Calculated properties

Cs2Ag2Br5I (space group Fmm2) | PET-OMat-S (machine-learned potential) (remark: without LO-TO splitting) | highest Γ-point phonon frequency: 210 cm^-1
HfSn3Se6S2, sheet, +0.75% biaxial strain in its plane | PET-MAD-S 1.6+D3(BJ) (machine-learned potential) | strain energy per atom: 1.183 meV per atom | mean in-plane stress (σ_xx + σ_yy)/2 (negative in compression): 0.607 N/m
Al4Se3S (space group P3m1) | HSE06@PBE | calculated E_gap: 1.86 eV
Te2MoO9 (space group P4/mmm) | PBE | volume per atom: 14.1 A^3/atom
1T-HfSe2 (space group P-3m1), -1.6% biaxial strain in the (0001) plane | PBE+D3(BJ) | out-of-plane strain normal to (0001): 0.592 %
KYZr2O6 (space group Amm2) | PBE0@PBE | calculated E_g^dir: 6.829 eV
Sc2InN3 (space group P-3m1) | PBEsol | directional harmonic mean hole mass ⟨1/m_h*⟩⁻¹: 0.398 m_e
WMoZn12 (space group R-3m), -3% biaxial strain in the (0001) plane | PBE | net magnetization: 0.02 μB/atom
Cr2Tl (space group I4/mmm) | PBEsol | electronic DOS in a window of about ±0.2 eV centered on the Fermi energy: 0.928 states/eV per atom | mean Fermi speed: 2.961 10⁵ m/s | shear modulus (VRH average): 71.18 GPa | polycrystalline Young's modulus (Hill): 187.2 GPa | C11: 293.1 GPa | C12: 104.8 GPa
CuPt-ordered In2PAs (space group R3m), -1% uniaxial strain along [0001] | PBE0 | calculated E_g^dir: 1.262 eV
baddeleyite-type TiO2 (space group P21/c) | MACE-MPA-0 (machine-learned potential) | lowest optical-branch frequency at the BZ center (negative for an imaginary mode): 98.68 cm^-1
NbMo3 (space group Pm-3m) | PBE | volume per atom: 16.7 A^3/atom
TiNbRu2 (space group Fm-3m), at 15 GPa | PBE (remark: doubtful) | electronic DOS in a window of about ±0.2 eV centered on the Fermi energy: 0.791 states/eV per atom
α-trisilicon tetranitride (space group P31c) | PBEsol | volume per atom: 10.6 A^3/atom [expt.: volume = 10.49 Å³/atom (diffraction)]
CaMgNF (space group I-4m2) | r2SCAN | E_f: -2.04 eV per atom
dirubidium trisulfide (space group Cmc21), +0.5% biaxial strain in the (100) plane | PBE | average electron effective mass: 0.66 m_e